DFT results

ordered Hf₀.₅Zr₀.₅O₂ in Pban, orthorhombic
functional: GGA-PBEsol
remark: doubtful
static dielectric constant: 59
experiment: Hf0.5Zr0.5O2 (alloy, Pca21): static permittivity = 36 (10 nm film, 1 kHz, zero bias, oxygen-rich (10 s ozone dose), ferroelectric, small-signal capacitance)

B3 AlP
functional: PBEsol+D3(BJ)
static dielectric constant: 10
experiment: static permittivity = 9.8 (zincblende)

Mg₆TeSe₅ in P31m, trigonal
functional: GGA-PBEsol
static dielectric constant: 8

zinc-blende AlAs in F-43m
functional: r²SCAN
static dielectric constant: 10
experiment: static permittivity = 10.06 (300 K, derived from the measured refractive index)

YGaAlN₃ in Cc, monoclinic
functional: GGA-PBE
static dielectric constant: 14

HfTiN₂Cl₂ in Pmm2, orthorhombic
functional: PBE+D3(BJ)
remark: doubtful
static dielectric constant: 57

MgZn₂CdO₄ in Pm, monoclinic
functional: GGA-PBEsol
remark: doubtful
static dielectric constant: 9

Sc₄MgZnO₈ in F4̄3m, cubic
functional: GGA-PBEsol
static dielectric constant: 16

HfSiC2 in P3m1
functional: GGA-PBEsol
remark: doubtful
static dielectric constant: 19

AcOBr in P4/nmm, tetragonal
functional: r²SCAN
static dielectric constant: 13

fluorite-type MgF₂ in Fm3̄m, cubic
functional: GGA-PBEsol
static dielectric constant: 9
experiment: MgF2 (phase not stated): static permittivity = 5.5 (radar frequency)

ordered K₀.₂₅Rb₀.₇₅H in Pm3̄m, cubic
functional: GGA-PBEsol
static dielectric constant: 9

ordered In₀.₇₅Ga₀.₂₅S in Pm, monoclinic
functional: PBE+D3(BJ)
remark: doubtful
static dielectric constant: 10

ScInO₃ in R3c, rhombohedral
functional: GGA-PBEsol
static dielectric constant: 16

HfZrSi₂O₈ in P2, monoclinic
functional: GGA-PBEsol
static dielectric constant: 18

Na₂MgSe₂ in P4̄m2, tetragonal
functional: GGA-PBEsol
static dielectric constant: 7